Computed values

- InGaN2 (space group P3m1): HSE06@PBE calculated energy band gap 1.1 eV [observed: In0.5Ga0.5N (alloy, wurtzite, P63mc): band gap 1.75 eV (film, 295 K, optical absorption)]